Crystal, Symmetry, Case, Functional, Result, experiment
Zr3O, R-3c, -, DFT-r2SCAN, formation energy -1.5 eV/atom, -
Ag, R-3m, at 4 GPa, EAM (force field), volume 16 Å³/atom, Ag (Fm-3m) at ambient pressure: volume = 16.87 Å³/atom (diffraction)